Computed values

GGA-PBEsol predicts that Sb$_2$RuAlO$_6$ (space group C2/m, No. 12) (external pressure of 6 GPa) has a volume of 11 Å^3/atom.

LDA gives Be$_2$BiBr (beryllium bismuth bromide) (space group P3m1, No. 156) a volume of 22 Å^3/atom.

MACE-MPA-0 (machine-learned potential) predicts that intermetallic MnFeNi$_6$ (space group Fm-3m, No. 225) ((001) biaxial strain, ε = -0.75%) has a volume of 11 Å^3/atom.

GGA-PBE gives MoFeCo$_2$P$_2$ (molybdenum iron cobalt phosphide) (space group P-62m, No. 189) (+1% [0001] uniaxial strain) a volume of 12 Å^3/atom.

GGA-PBEsol predicts that BiSi$_3$ (bismuth silicide) (space group Im-3m, No. 229) has a volume of 20 Å^3/atom.

PET-OMat-S (machine-learned potential) gives Al$_4$P$_2$AsSb (space group Pmm2, No. 25) (external pressure of 3 GPa) a volume of 23 Å^3/atom.

GGA-PBEsol gives CdGeAs$_2$ (space group Aem2, No. 39) a volume of 25 Å^3/atom.

PBE+D3(BJ) predicts that LaVS$_4$ (lanthanum vanadium sulfide) (space group P2/m, No. 10) has a volume of 19 Å^3/atom.

PBE+D3(BJ) predicts that TaPtS$_4$ (tantalum platinum sulfide) (space group P2/m, No. 10) has a volume of 19 Å^3/atom.

Stillinger-Weber (force field) predicts that ordered Hg$_{0.375}$Zn$_{0.625}$Se (space group Pm, No. 6) has a volume of 25 Å^3/atom.

PET-MAD-S 1.6 (machine-learned potential) predicts that LiCNS (space group P63mc) has a volume of 21 Å^3/atom.

SevenNet-l3i5 (machine-learned potential) gives Zn$_2$SiO$_4$ (space group I4/mmm, No. 139) a volume of 10 Å^3/atom. As measured, Zn2SiO4 (R-3) has a volume of 12.42 Å³/atom (diffraction).

GGA-PBE predicts that ErCo2Zn2 (space group P4/nmm) has a volume of 16 Å^3/atom.

GGA-PBEsol gives BaPbTi$_2$O$_6$ (barium lead titanium oxide) (space group Fm-3m, No. 225) a volume of 12 Å^3/atom.

SevenNet-0 (machine-learned potential) predicts that Sr$_2$SnTiO$_6$ (strontium tin titanium oxide) (space group I4/m, No. 87) has a volume of 13 Å^3/atom.

LDA gives Sb (space group P4/mmm, No. 123) a volume of 28 Å^3/atom. When Sb (R-3m) is measured, the volume is 30.20 Å³/atom (diffraction).